Calculated properties

Stillinger-Weber (force field) run on 8H-ZnS, +2% uniaxial strain along [0001], other dimensions held finished: E_strain = 2.486 meV per atom, uniaxial normal stress (compression negative) = 1.962 GPa
optB88-vdW run on IrSn2 (space group Fm-3m), at 2 GPa finished: atomic volume = 21.9 Å^3/atom; vs lab value: IrSn2 (Fm-3m) at ambient pressure: volume 21.22 Å³/atom (diffraction)